[PBEsol+DMFT] TiCoPtAl (F-43m): largest paramagnetic-state d-shell local moment at long times = 1.234 Bohr magnetons, instantaneous d-shell moment (maximum over sites) = 1.655 Bohr magnetons
[rVV10] C7H4F2Se (P21/m): hole effective mass m_h* harmonically averaged over directions = 5.713 m_e
[DFT (r2SCAN)] Li2BaSiO4 (lithium barium orthosilicate) (I-42m), at the lattice parameters of Li2BaGeO4: computed electronic band gap = 5.19 eV
[HSE06+D3] C4H9NO2S (P-1): computed minimum direct band gap = 5.909 eV
[DFT (r2SCAN)] C8H32N4O16P4 (I-4), P = 1 GPa: computed electronic band gap = 6.28 eV
[hybrid DFT (HSE06)] L10 NiPt (P4/mmm), +1.5% shear strain between [001] and [100] (remark: doubtful: the cells may be in different spin or electronic states, so their differences needn't come from the stated change): DOS within ~0.2 eV of E_F = 0.379 states/eV per atom, DOS spin polarization near E_F = -42.02 %, maximum site-projected spin moment = 1.378 Bohr magnetons, total energy per atom referenced to zero strain = -13.92 meV per atom, σ_shear = 2.319 GPa [experiment: unstrained Ni0.5Pt0.5 (alloy, Fm-3m): ordered moment = 0.28 μB (for Ni, magnetic diffuse neutron scattering)]
[DFT-LDA] Sb2AsS2 (C2/m), +1.5% biaxial strain in the (001) plane: computed electronic band gap = 0.00 eV
[MACE-MPA-0 (machine-learned potential)] CrNi6As (P4/mmm) (remark: without LO-TO splitting): top zone-centre optical mode = 249 cm⁻¹
[SCAN0] zinc-blende mercuric selenide (F-43m): computed minimum direct band gap = 0.447 eV [experiment: band gap = 0.0 eV (zero-gap material)]
[DFT (PBEsol)] BaLa2Se3 (P-3m1): C33 = 91.38 GPa, C44 = 51.67 GPa, Poisson's ratio from the Hill-averaged bulk and shear moduli = 0.281, polycrystalline longitudinal sound velocity = 4.144 km s⁻¹, polycrystalline transverse sound velocity = 2.288 km s⁻¹, Debye temperature from elastic wave velocities = 245.9 K
[N12] ZrTiNi2Si2 (P-4m2): volume per atom = 14.8 Å³ per atom
[DFT (PBEsol)] BiIn2FeO6 (R3) (remark: not the ground state): magnetic moment = 0.50 μ_B/atom